Compound	Symmetry	System	Method	Remark	Result	experimental value
HfGeO₄ (hafnium germanate)	Pmn2₁	vanadium-on-hafnium substitution, site fraction 1/4	B3LYP	doubtful	theoretical widest gap near the Fermi level 2.977 eV	-
SiC₄	R3m	-	HSE06+D3(BJ)	-	theoretical widest gap near the Fermi level 1.637 eV; theoretical gap between filled and empty levels 1.637 eV	-
Co3O4	Fd-3m	-	PBE	-	theoretical widest gap near the Fermi level 0.338 eV; theoretical gap between filled and empty levels 0.338 eV	-
Ge₂CO₂	I4̄m2	-	HSE06@PBE	-	theoretical widest gap near the Fermi level 2.683 eV; theoretical gap between filled and empty levels 2.683 eV	-
MgZn₂O₃	P3m1	iron-on-zinc substitution (Fe_Zn) (site 4 of 4), 25% Fe substitution	HSE06	-	theoretical widest gap near the Fermi level 1.448 eV; theoretical gap between filled and empty levels 0.000 eV; net spin moment of the cell 4.08 μB; largest spin moment on one atom 3.785 μB	MgZn2O3 (alloy, P63mc): band gap 3.99 eV (film, optical transmission)
Cd₃MgZn₂S₄Se₂	P3m1	-	LDA	-	theoretical widest gap near the Fermi level 1.040 eV; theoretical gap between filled and empty levels 1.040 eV	-
Ga₆PAs₅	P3m1	silicon-on-arsenic substitution (Si_As) (site 1 of 5), 5% Si substitution	vdW-DF-cx	-	theoretical widest gap near the Fermi level 0.527 eV; theoretical gap between filled and empty levels 0.000 eV	-
CO2	Ima2	P substituting for O (site 2 of 3), 12.5% P	PBEsol	-	theoretical widest gap near the Fermi level 2.271 eV; theoretical gap between filled and empty levels 0.931 eV	-
zincblende aluminium antimonide	-	neutral missing antimony atom (v_Sb), 32-site supercell	HSEsol	doubtful	theoretical widest gap near the Fermi level 0.817 eV; net spin moment of the cell 0.500 μB; largest spin moment on one atom 0.024 μB	undoped AlSb (zincblende, F-43m): band gap 1.58 eV (300 K)
Hg₃Zn₃Se₃Te₂S	P31m	-	HSE06	-	theoretical widest gap near the Fermi level 0.953 eV; theoretical gap between filled and empty levels 0.953 eV	-
Ga5AlAs6	P3m1	-	HSE06@PBE	-	theoretical widest gap near the Fermi level 1.274 eV; theoretical gap between filled and empty levels 1.274 eV	-
W₂Mo₂S₇Te	P3m1	-	PBE0	-	theoretical widest gap near the Fermi level 1.081 eV; theoretical gap between filled and empty levels 1.081 eV	-
TaNbO₅	Immm	-	PBEsol0	-	theoretical widest gap near the Fermi level 3.862 eV; theoretical gap between filled and empty levels 3.862 eV	-
K₂CaC₂O₆	R3̄m	strontium-on-potassium substitution (Sr_K), site fraction 1/8	HSE06	-	theoretical widest gap near the Fermi level 4.775 eV; theoretical gap between filled and empty levels 0.674 eV; net spin moment of the cell 1 μB; largest spin moment on one atom 0.052 μB	-
InAl₅Sb₆	P2	zinc-on-aluminum substitution (Zn_Al) (site 3 of 3), site fraction 1/10	PBEsol	-	theoretical widest gap near the Fermi level 0.953 eV; theoretical gap between filled and empty levels 0.000 eV	-
4H-zinc(II) sulfide	P6₃mc	neutral missing sulfur atom (v_S) (site 2 of 2), 32-site supercell	HSE06@PBE	-	theoretical widest gap near the Fermi level 2.364 eV; theoretical gap between filled and empty levels 2.364 eV	undoped ZnS (4H, P63mc): band gap 3.85 eV